Simulation summary

With HSE06+D3, we obtain for monoclinic Li₂CO₃·H₂O [P2₁/c] an atomic volume of 8.3 Å^3/atom.

Calculations on tetragonal Ti₂₉N₃₅ [I4/m] with r²SCAN yield an atomic volume of 10.1 Å^3/atom.

Experiment gives ScAuSn (F-43m) a volume of 22.04 Å³/atom (diffraction). With r²SCAN, we obtain for MgAgAs-type ScAuSn an atomic volume of 22.5 Å^3/atom.

With r2SCAN+rVV10, we obtain for tetragonal Zn₂Ge₃As₂Te [P4̄m2] an atomic volume of 23.8 Å^3/atom.

With r²SCAN, we obtain for hexagonal FePd₂ [P6₃/mmc] an atomic volume of 14.2 Å^3/atom.

With r2SCAN+rVV10, we obtain for orthorhombic MnHf₃Se₇ [Pnma] an atomic volume of 24.2 Å^3/atom.

With r²SCAN, we obtain for tetragonal HgIn₂SnS₆ [I4₁/amd] an atomic volume of 24.1 Å^3/atom.

Calculations on orthorhombic SrCaCuO₂I₂ [Cmcm] with r2SCAN+U+rVV10 yield an atomic volume of 22.1 Å^3/atom.

Calculations on rhombohedral Lu₁₇Al₁₅O₄₈ [R3̄] with r²SCAN yield an atomic volume of 11.4 Å^3/atom.

Calculations on orthorhombic Hf₅Ti₂N₈ [Cmmm] with r²SCAN yield an atomic volume of 11.7 Å^3/atom.

With r2SCAN+rVV10, we obtain for tetragonal InAlSi₂Te₆ [I4/mcm] an atomic volume of 34.3 Å^3/atom.

Calculations on tetragonal HfZnAsN [P4/nmm] with r²SCAN yield an atomic volume of 16.1 Å^3/atom.